First-principles data

We ran PET-OMat-S (machine-learned potential) on CoAu5 in C2/m, No. 12 and found that its volume is 17.0 Å³ per atom.
When TiV3C3 in R3m, No. 160 (biaxial ε∥ = +1.5%, (0001) plane) is calculated with GAM, the volume is 10.2 Å³ per atom.
We ran r2SCAN on CdP2 in Pna21 (at 1 GPa) and found that its volume is 23.0 Å³ per atom. As measured, CdP2 (Pna21) at ambient pressure has a volume of 23.07 Å³/atom (diffraction).
When GaAlP2 in P3m1, No. 156 (biaxial ε∥ = -2%, (0001) plane) is calculated with PBEsol, the volume is 19.7 Å³ per atom.
We ran HSE06+D3 on TiBr2I2 in Cmmm, No. 65 and found that its volume is 33.8 Å³ per atom.
When Ge9C7 in P3m1, No. 156 is calculated with GFN1-xTB (tight binding) (remark: doubtful: it relaxed to a cell whose proportions differ from the given one's by over 8%), the volume is 14.4 Å³ per atom.
When RuPd5 in C2/m is calculated with r2SCAN, the volume is 14.7 Å³ per atom.
We ran r2SCAN on Re3Si in Fm-3m, No. 225 and found that its volume is 14.0 Å³ per atom.
We ran PBEsol on La2MoO2 in I4/mmm and found that its volume is 21.3 Å³ per atom.
When Sr4AuIn3 in Pmm2, No. 25 is calculated with SevenNet-0 (machine-learned potential), the volume is 34.9 Å³ per atom.
We ran PBEsol on In2SnS in Cm and found that its volume is 31.5 Å³ per atom.
When Hf3Zr3PtSb2 in P-62m, No. 189 (biaxial ε∥ = +1%, (0001) plane) is calculated with PBEsol, the volume is 21.2 Å³ per atom.
We ran PET-MAD-S 1.6 (machine-learned potential) on In2SbAs in P-6m2, No. 187 (under 3 GPa pressure) and found that its volume is 24.6 Å³ per atom.
We ran PET-OMAD-S (machine-learned potential) on Ti4O5 in I4/m, No. 87 ([001] axis strained uniaxially by +2%) and found that its volume is 9.9 Å³ per atom.
We ran r2SCAN on SiGe7 in P-4m2, No. 115 and found that its volume is 22.4 Å³ per atom.
We ran r2SCAN on Pt8Cu3AgGa4 in Immm, No. 71 (under 10 GPa pressure) and found that its volume is 13.7 Å³ per atom.